Comparing methods with experiment: volume

C2H6PONSCl2 (P-1): calculated: r²SCAN+rVV10 12.73 Å³/atom | experiment: 13.27 Å³/atom (143 K, diffraction)
TmBi2O4Cl (P4/mmm): calculated: DFT-r2SCAN 16.4 Å³/atom; DFT-PBEsol 16.16 Å³/atom; DFT-HSE06 16.53 Å³/atom | experiment: 16.29 Å³/atom (diffraction)
PbO (Pbcm): calculated: DFT-PBE 22.41 Å³/atom; DFT-HSE06 21.74 Å³/atom | experiment: 19.22 Å³/atom (diffraction); 19.30 Å³/atom (diffraction); 19.08 Å³/atom (diffraction)
norbergite-type Fe3BO6: calculated: DFT-r2SCAN 9.51 Å³/atom; r²SCAN+U 9.62 Å³/atom; DFT-HSE06 9.54 Å³/atom | experiment: 9.60 Å³/atom (diffraction)
C14H10Br4FeS9 (P-1): calculated: DFT (LDA) 14.49 Å³/atom; BEEF-vdW 18.15 Å³/atom; PET-OMat-S+D3(BJ) (machine-learned potential) 15.76 Å³/atom | experiment: 16.32 Å³/atom (296 K, diffraction)
C22H18Cl4O4 (C2/m): calculated: r²SCAN+rVV10 10.3 Å³/atom | experiment: 10.70 Å³/atom (100 K, diffraction)
HgCdO2 (C2/m): calculated: DFT-PBEsol 16.45 Å³/atom; r²SCAN+rVV10 15.03 Å³/atom; DFT-r2SCAN 16.13 Å³/atom | experiment: 15.04 Å³/atom (diffraction)
C10H18 (P21/c): calculated: PET-OMAD-S+D3(BJ) (machine-learned potential) 7.029 Å³/atom; rVV10 7.233 Å³/atom; r²SCAN+D3(BJ) 7.268 Å³/atom | experiment: 7.68 Å³/atom (100 K, diffraction); 8.67 Å³/atom (150 K, diffraction)
RbCO2N6 (P-1): calculated: r²SCAN+rVV10 13.49 Å³/atom; DFT-r2SCAN 14.18 Å³/atom | experiment: 13.90 Å³/atom (173 K, diffraction)
Ce2CuGe6 (Amm2): calculated: DFT-r2SCAN 20.72 Å³/atom | experiment: 20.56 Å³/atom (diffraction)
Li3Cu2O4 (C2/m): calculated: MACE-MPA-0 (machine-learned potential) 10.52 Å³/atom; DFT-PBEsol 9.676 Å³/atom; DFT-r2SCAN 9.67 Å³/atom | experiment: 9.74 Å³/atom (diffraction)
Cs(C2HO4)(C2H2O4)·2H2O (P-1): calculated: r²SCAN+rVV10 10.4 Å³/atom | experiment: 11.18 Å³/atom (diffraction)
C4H5N3BrCl (P-1): calculated: r²SCAN+D3(BJ) 11.8 Å³/atom; r²SCAN+rVV10 11.63 Å³/atom; rev-vdW-DF2 11.88 Å³/atom | experiment: 11.97 Å³/atom (158 K, diffraction)
Lu2CuB4O10 (P21/c): calculated: DFT-r2SCAN 8.83 Å³/atom; r²SCAN+U 8.83 Å³/atom | experiment: 8.85 Å³/atom (diffraction)
C22H12S4 (C2/c): calculated: r²SCAN+rVV10 11.17 Å³/atom | experiment: 11.47 Å³/atom (173 K, diffraction)
NdAu2In4 (Pnma): calculated: DFT-r2SCAN 23.06 Å³/atom | experiment: 22.45 Å³/atom (293 K, diffraction)